First-principles data

- Sr3Ca2Pt4Zn2P6 (P-3m1): r²SCAN volume 21 Å³ per atom
- Li6Mg2SnS6 (R-3): r²SCAN volume 17 Å³ per atom
- Tl2SbTe (Fm-3m): r²SCAN volume 30 Å³ per atom
- Sb8O8BrCl3F4 (Pm): r²SCAN+rVV10 volume 21 Å³ per atom
- Rb2BaPdV2O8 (P-1): r²SCAN+rVV10 volume 16 Å³ per atom
- KICl2 (Pnma): r²SCAN+rVV10 volume 30 Å³ per atom [experiment: KICl2 (P21/c): volume = 33.47 Å³/atom (diffraction)]
- NaGeTaO5 (C2/c): r²SCAN+rVV10 volume 13 Å³ per atom [experiment: volume = 12.75 Å³/atom (diffraction)]
- Rb4ZnP2 (R-3m): HSE06 volume 39 Å³ per atom
- PtAlGe (F-43m): PBEsol volume 17 Å³ per atom
- CsPt2SnGe (I4mm): PBEsol volume 26 Å³ per atom
- Pt2Au4Al (I4/mmm): r²SCAN volume 16 Å³ per atom
- TiV2C3 (P-3m1): r²SCAN volume 9 Å³ per atom
- KCu2SiS2F3 (P-4): HSE06 volume 23 Å³ per atom
- Ti3NbB3O13 (R3): r²SCAN volume 10 Å³ per atom
- PtSiS (Pbca): r²SCAN+rVV10 volume 16 Å³ per atom
- HgTe9 (C2): r²SCAN+rVV10 volume 34 Å³ per atom
- BaCu2O4 (P4/mnc): r²SCAN+U volume 16 Å³ per atom
- Pd2Hg (P-3m1): optB86b-vdW volume 17 Å³ per atom
- Ge3SiS8 (P21/m): optB86b-vdW volume 22 Å³ per atom
- Pb4La2O7 (P-1): HSE06 volume 21 Å³ per atom [experiment: volume = 19.57 Å³/atom (293 K, diffraction)]
- Ni2Cr2Ge2O9 (P-3c1): r²SCAN+U volume 10 Å³ per atom
- V3CAs (Cmcm): r²SCAN volume 12 Å³ per atom [experiment: volume = 12.21 Å³/atom (diffraction)]
- Tl4MgNb2O8 (P-31m): HSE06 volume 21 Å³ per atom
- Cs2MnZrTa2O6F6 (C2/m): r²SCAN+U+rVV10 volume 17 Å³ per atom
- Fe7Ni8Ga (I4/mmm): r²SCAN volume 11 Å³ per atom
- TiNb6MoC8 (Fm-3m): r²SCAN volume 11 Å³ per atom
- NdSbSe (Pnma): r²SCAN+rVV10 volume 27 Å³ per atom
- ScInS2 (R-3m): HSE06 volume 23 Å³ per atom
- BiAsO3 (P21/c): HSE06 volume 16 Å³ per atom
- NiPt3Ge4Te4 (R3): r²SCAN+rVV10 volume 20 Å³ per atom
- Tc8BC (P-6m2): PBEsol volume 12 Å³ per atom
- Li3BiTe (I4/mmm): r²SCAN+rVV10 volume 24 Å³ per atom